compound	space group	method	volume [Å³/atom]	experiment
K2NiC2O6	No. 43	PBE+U	15.6	-
indium monotelluride (InTe)	No. 194	PBE+D3(BJ)	35.3	InTe (Fm-3m): volume 29.22 Å³/atom (diffraction)